Computed values

With PBEsol, we obtain for FeRu (space group P4/nmm) an a-axis lattice constant of 2.700 Å, a c of 13.35 Å, a volumetric mass density of 10.71 g/cc, a mean nearest-neighbor separation of 2.499 Å and a shortest interatomic distance involving Ru of 2.526 Å.
With PBE+U, we obtain for GdPtSi2 (space group Immm) an a-axis lattice constant of 4.305 Å, a lattice parameter b of 8.535 Å and a c of 16.07 Å.
With PBE, we obtain for Ru6PdNiSi4 (space group Pm) (-2.25% biaxial strain parallel to (001)) an a-axis lattice constant of 5.172 Å, a lattice parameter b of 3.920 Å, a c of 7.642 Å, a volumetric mass density of 9.473 g/cc, a mean nearest-neighbor separation of 2.419 Å and a minimum distance from Ni to its nearest neighbors of 2.427 Å.
With PBEsol, we obtain for GaAl2AsSb2 (space group Imm2) (at 6 GPa) an a-axis lattice constant of 4.123 Å, a lattice parameter b of 12.36 Å, a c of 5.818 Å, a volumetric mass density of 4.952 g/cc, a mean nearest-neighbor separation of 2.460 Å and a minimum distance from Sb to its nearest neighbors of 2.569 Å.
Calculations on InGaNAs (space group R3m) with PBE yield an a-axis lattice constant of 3.812 Å, a c of 18.77 Å, a volumetric mass density of 5.767 g/cc, a mean nearest-neighbor separation of 2.158 Å, a minimum distance from N to its nearest neighbors of 1.963 Å and a longest N bond length in the first coordination shell of 1.963 Å.
With PBEsol, we obtain for CoVO4 (space group Cmmm) (-0.5% biaxial strain parallel to (010)) an a-axis lattice constant of 6.130 Å, a lattice parameter b of 6.250 Å, a c of 2.791 Å, a volumetric mass density of 5.401 g/cc, a mean nearest-neighbor separation of 1.854 Å and a minimum distance from V to its nearest neighbors of 1.866 Å.
Calculations on SmCo4Sb12 (space group Im-3) with PBE yield an a-axis lattice constant of 9.206 Å.
With PBEsol, we obtain for In3AsSb2 (space group P3m1) an a-axis lattice constant of 4.512 Å, a c of 11.06 Å, a volumetric mass density of 5.646 g/cc and a mean nearest-neighbor separation of 2.728 Å.
Calculations on Sr2ZrSnO6 (space group P4/mmm) with PBEsol yield an a-axis lattice constant of 5.781 Å, a c of 4.118 Å, a volumetric mass density of 5.806 g/cc and a mean nearest-neighbor separation of 2.212 Å.
With PBEsol, we obtain for HfWTi2O8 (space group Pmmm) an a-axis lattice constant of 3.013 Å, a lattice parameter b of 6.587 Å, a c of 6.718 Å, a volumetric mass density of 7.299 g/cc and a mean nearest-neighbor separation of 1.977 Å.
Calculations on TiPt3Se8 (space group C2/m) with r2SCAN+D3(BJ) yield an a-axis lattice constant of 23.00 Å, a lattice parameter b of 3.687 Å, a c of 6.343 Å, a volumetric mass density of 8.107 g/cc, a mean nearest-neighbor separation of 2.520 Å and a β (conventional cell) of 105.6 deg.
Calculations on CuSn2ZnO4 (space group P4mm) with r2SCAN+rVV10 yield an a-axis lattice constant of 3.804 Å, a c of 7.797 Å, a volumetric mass density of 6.332 g/cc, a mean nearest-neighbor separation of 2.030 Å, a minimum distance from O to its nearest neighbors of 1.931 Å and a longest O bond length in the first coordination shell of 2.186 Å.
Calculations on LaCu2 (space group P6/mmm) with r2SCAN yield an a-axis lattice constant of 4.305 Å, a c of 3.855 Å, a volumetric mass density of 7.139 g/cc and a mean nearest-neighbor separation of 2.705 Å. When it is measured, a = 4.346, c = 3.82 Å (300 K, powder X-ray diffraction).
With PBEsol, we obtain for ZrTiNbN3 (space group Imm2) (-0.8% biaxial strain parallel to (001)) an a-axis lattice constant of 3.066 Å, a lattice parameter b of 4.359 Å, a c of 9.396 Å, a volumetric mass density of 7.247 g/cc, a mean nearest-neighbor separation of 2.150 Å and a minimum distance from Ti to its nearest neighbors of 2.102 Å.
With r2SCAN, we obtain for HfZrO4 (space group I41/a) an a-axis lattice constant of 5.066 Å, a c of 10.40 Å, a volumetric mass density of 8.302 g/cc, a mean nearest-neighbor separation of 2.052 Å, a minimum distance from Hf to its nearest neighbors of 2.046 Å and a longest Hf bond length in the first coordination shell of 2.046 Å.
Calculations on Pt3TeSe5 (space group P31m) (under uniaxial strain of -1.5% in the [11-20] direction) with rev-vdW-DF2 yield an a-axis lattice constant of 6.643 Å, a c of 5.081 Å, a volumetric mass density of 9.570 g/cc, a mean nearest-neighbor separation of 2.552 Å, a minimum distance from Se to its nearest neighbors of 2.533 Å and a longest Se bond length in the first coordination shell of 2.564 Å.
With r2SCAN, we obtain for Cd3Hg3S5Se (space group P3m1) (-2% biaxial strain parallel to (0001)) an a-axis lattice constant of 4.129 Å, a c of 20.98 Å, a volumetric mass density of 6.315 g/cc, a mean nearest-neighbor separation of 2.551 Å, a minimum distance from S to its nearest neighbors of 2.534 Å and a longest S bond length in the first coordination shell of 2.559 Å.
Calculations on HfZr2TiO8 (space group C222) (+2% biaxial strain in the (001) plane) with r2SCAN yield an a-axis lattice constant of 5.686 Å, a lattice parameter b of 10.62 Å, a c of 5.446 Å, a volumetric mass density of 5.422 g/cc, a mean nearest-neighbor separation of 2.019 Å and a minimum distance from Ti to its nearest neighbors of 1.969 Å.
Calculations on SrYGaO4 (space group I4mm) with PBE yield an a-axis lattice constant of 3.839 Å, a c of 12.26 Å, a volumetric mass density of 5.702 g/cc and a mean nearest-neighbor separation of 2.079 Å.
Calculations on TiTaNbAl9 (space group Fmm2) with PBE yield an a-axis lattice constant of 5.445 Å, a lattice parameter b of 8.618 Å, a c of 16.32 Å, a volumetric mass density of 4.895 g/cc and a mean nearest-neighbor separation of 2.712 Å.
Calculations on Eu3MnCoC6 (space group P63/m) with PBE+U yield an a-axis lattice constant of 8.249 Å and a c of 5.272 Å.
Calculations on Tc2Al (space group I4/mmm) with PBEsol yield an a-axis lattice constant of 2.952 Å, a c of 9.469 Å, a volumetric mass density of 8.970 g/cc, a mean nearest-neighbor separation of 2.599 Å, a minimum distance from Tc to its nearest neighbors of 2.582 Å and a longest Tc bond length in the first coordination shell of 3.214 Å. As measured, it has a = 2.977, c = 9.476 Å (MoSi2 type) and a density of 8.895 g/cm³ (X-ray).
With r2SCAN, we obtain for Sc5InAlN7 (space group Cm) an a-axis lattice constant of 13.80 Å, a lattice parameter b of 3.170 Å, a c of 7.769 Å, a volumetric mass density of 4.912 g/cc, a mean nearest-neighbor separation of 2.191 Å and a β (conventional cell) of 112.5 deg.
Calculations on EuCu6Al6 (space group C2/m) with PBE+U yield an a-axis lattice constant of 10.06 Å, a lattice parameter b of 8.846 Å, a c of 5.091 Å and a β (conventional cell) of 120.0 deg.